Ba2H3Cl (space group P-3m1)
functional: r²SCAN
average volume per atom: 20.6 A^3/atom

CsSn(CO3)F (space group P-6m2)
functional: GGA-PBE
average volume per atom: 18.2 A^3/atom

ZrRuRhCu (space group F-43m)
functional: DFT-LDA
average volume per atom: 14.3 A^3/atom

YHgPb (space group P-62m)
functional: r²SCAN
average volume per atom: 26.9 A^3/atom

anhydrite-type NaClO4
functional: r²SCAN
average volume per atom: 13.2 A^3/atom
experiment: volume = 13.58 Å³/atom (diffraction)

PdTe2 (space group Pa-3), without spin polarization
functional: r²SCAN
average volume per atom: 24.8 A^3/atom
experiment: PdTe2 (P-3m1): volume = 23.90 Å³/atom (113 K, diffraction)

K3Zn2GeAs3 (space group P3m1)
functional: r²SCAN
average volume per atom: 26.8 A^3/atom

MgSiP2 (space group P-4m2)
functional: r²SCAN
average volume per atom: 20.8 A^3/atom
experiment: MgSiP2 (I-42d): volume = 20.65 Å³/atom (diffraction)

B2SeS (space group R-3m)
functional: r²SCAN
average volume per atom: 15.8 A^3/atom

KBr3 (space group Pbca)
functional: r²SCAN+rVV10
average volume per atom: 32.8 A^3/atom

ZnWN2 (space group P63/mmc)
functional: r²SCAN+rVV10
average volume per atom: 9.8 A^3/atom

RhIr3Al4 (space group P4/mmm)
functional: r²SCAN
average volume per atom: 13.3 A^3/atom

Cs2Ni3Se4 (space group Fmmm)
functional: r²SCAN+rVV10
average volume per atom: 26.0 A^3/atom

Li5Ti3Ge2B5O20 (space group Cmcm)
functional: r²SCAN
average volume per atom: 8.3 A^3/atom

RaSr3 (space group P63/mmc)
functional: GGA-PBEsol
average volume per atom: 55.3 A^3/atom

PbSn3Se2S2 (space group Pm)
functional: rev-vdW-DF2
average volume per atom: 26.4 A^3/atom